Computed values

formula; space group; system; theory; remark; result; measured
orthorhombic La5YIn6; Immm; (001) surface, slab thickness = 8.2 Å; HSE06; -; N(E) within ~0.2 eV of E_F 0.890 states/eV per atom; -
hexagonal La3Pt2In3; P-62m; (10-10) surface, slab thickness = 20.2 Å; AM05; doubtful; N(E) within ~0.2 eV of E_F 0.697 states/eV per atom; -
cubic PdSe2; -; Pd-site In, 1 out of 8; PBEsol; -; N(E) within ~0.4 eV of E_F 0.559 states/eV per atom; -
Rb3OI; Pm-3m; Te substituting for I, 1 in 7; HSE06; doubtful: it includes the strain energy of another functional's geometry; energy of substitution 1.29 eV; -
LiCoPO4; C2/c; -; HSE06; -; "computed widest DOS gap near the Fermi level E_F 4.410 eV; computed energy of the lowest unoccupied state relative to the highest occupied state 4.410 eV; largest local magnetic moment (spin contribution) 2.704 μB"; "LiCoPO4 (Pnma): optical gap = 4.6 eV (powder, main absorption edge in diffuse reflectance); LiCoPO4 (olivine, orthorhombic, Pnma): ordered moment = 3.54 μB (single crystal, for Co, 2 K, single-crystal neutron diffraction)"
Al6C3N2; R-3m; Cr substituting for Al (next to 3 C), 1 in 18; PBE0; doubtful: the moment doesn't fit the electron count, so bands are partly filled on this k-mesh; "net spin magnetic moment per cell 1.667 μB; largest local magnetic moment (spin contribution) 1.976 μB"; -
tetragonal Hg5SeTe4; I-4; -; Stillinger-Weber (force field); -; "elastic stiffness c44 18.39 GPa; isotropic Poisson ratio (VRH) 0.346; aggregate compressional wave velocity V_P 2.809 km/s; polycrystalline transverse sound velocity 1.363 km/s; θ_D from elastic constants 142.9 K"; -
PtNi3O6; R3; Pd substituting for Ni (site 3 of 3), 1 in 12; r²SCAN+rVV10; -; "net spin magnetic moment per cell 0.000 μB; largest local magnetic moment (spin contribution) 1.659 μB"; -